## CuAl2-type Zr2Ni, (001)-plane biaxial strain: +3%, cell clamped out of plane
DFT-PBE results
mean nearest-neighbour (NN) spacing: 2.758 Å
minimum first-shell distance around Zr: 2.827 Å
maximum first-shell bond length around zirconium: 3.544 Å

## ScPb2NbO6 (Amm2, No. 38), (100)-plane biaxial strain: +2%, cell clamped out of plane
PET-OMAD-S (machine-learned potential) results
strain energy per atom: 6.754 meV/atom
mean in-plane stress σ∥ (positive = tensile): 3.659 GPa

## GaScO3 (R-3c)
DFT-PBE results
computed band gap: 3.13 eV

## GeHf2O6 (C222, No. 21)
DFT-PBEsol results
formation enthalpy: -2.77 eV per atom

## NiFe (R-3m, No. 166)
DFT-PBEsol results
volume: 10.7 Å3/atom
experimental value: NiFe (P4/mmm): volume = 11.49 Å³/atom (diffraction)

## Al3AsSb2 (Imm2, No. 44), (001) plane strained biaxially by +1.6%
PET-OMat-S (machine-learned potential) results
strain energy per atom: 3.723 meV/atom
mean in-plane stress σ∥ (positive = tensile): 1.297 GPa

## CsPbClI2 (Pmmm, No. 47), at a pressure of 3 GPa
hybrid DFT (HSE06) results
computed minimum vertical band gap: 3.109 eV

## alpha-manganese(II) sulfate, uniaxial [010] strain of +1.6%
SevenNet-0 (machine-learned potential) results
volume: 12.8 Å3/atom
experimental value: unstrained MnSO4 (Cmcm): volume = 12.09 Å³/atom (diffraction)

## TlGaAs2 (P4/mmm, No. 123)
DFT-PBEsol results
formation enthalpy: 0.09 eV per atom

## GaBP2 (P3m1, No. 156), (0001) plane strained biaxially by -0.5%
DFT (LDA) results
computed band gap: 0.22 eV

## GeSi5N8 (Pm, No. 6), (001) plane strained biaxially by -1.2%
MACE-MPA-0+D3(BJ) (machine-learned potential) results
strain energy per atom: 4.403 meV/atom
mean in-plane stress σ∥ (positive = tensile): -5.564 GPa

## TaCo6Ge6 (P6/mmm, No. 191), uniaxial [1-100] strain of -2%
DFT-PBE results
density of electronic states g(E) within roughly 0.4 eV on either side of the Fermi level: 0.769 states/eV per atom
strain energy per atom: 4.589 meV/atom
uniaxial stress (tension positive): -5.565 GPa

## SnGe3SeSTe2 (Pm, No. 6)
PET-OMat-S (machine-learned potential) results
formation enthalpy: -0.20 eV per atom

## Si2GeSn (P3m1, No. 156), uniaxial [11-20] strain of +1.6%
GFN1-xTB (tight binding) results
strain energy per atom: 1.355 meV/atom
uniaxial stress (tension positive): 1.115 GPa

## gadolinium tantalate (P2/c, No. 13), (100) plane strained biaxially by +3%
DFT-PBEsol results
maximum first-shell bond length around oxygen: 2.004 Å
strain perpendicular to the (100) plane: -2.210 %

## Al2PAs (R3m, No. 160)
DFT-PBEsol results
computed minimum vertical band gap: 2.123 eV

## W3MoO12 (Pmm2, No. 25), (001) plane strained biaxially by +2.25%
DFT-PBE results
mean in-plane stress σ∥ (positive = tensile): 9.273 GPa

## Co4Nb4Ge7 (I4/mmm, No. 139)
DFT-PBE results
formation enthalpy: -0.38 eV per atom

## zinc-blende cadmium sulphide, at a pressure of 2 GPa
DFT-PBE results
remark: doubtful
mean clamped-ion dielectric constant: 6.176
directionally averaged long-wavelength refractive index: 2.485
experimental value: CdS (hawleyite, F-43m) at ambient pressure: refractive index = 2.5 (at 589 nm); CdS (zincblende, F-43m) at ambient pressure: electronic permittivity = 5.27

## potassium arsenite (R-3m, No. 166)
DFT-PBE results
formation enthalpy: -1.02 eV per atom

## InGaS2, two-dimensional crystal, fixed InGaSe2 cell
WC results
computed band gap: 1.17 eV

## InY2AlN4 (P3m1), -0.5% biaxial strain in the (0001) plane
DFT-PBEsol results
cell length a: 3.579 Å
unit-cell edge length c: 11.05 Å
volumetric mass density: 5.087 g cm⁻³
mean nearest-neighbour (NN) spacing: 2.081 Å
minimum first-shell distance around In: 2.167 Å
maximum first-shell bond length around indium: 2.170 Å

## HgB2CSn (Pmn21, No. 31), fixed HgB2CGe cell
DFT-PBEsol results
density of electronic states g(E) within roughly 0.2 eV on either side of the Fermi level: 0.282 states/eV per atom

## AlB2P3 (Cmcm, No. 63)
rev-vdW-DF2 results
volumetric mass density: 2.189 g cm⁻³
mean nearest-neighbour (NN) spacing: 1.919 Å
cell length a: 3.384 Å
cell length b: 18.33 Å
unit-cell edge length c: 6.925 Å
avg. 1NN shell distance (P site): 1.892 Å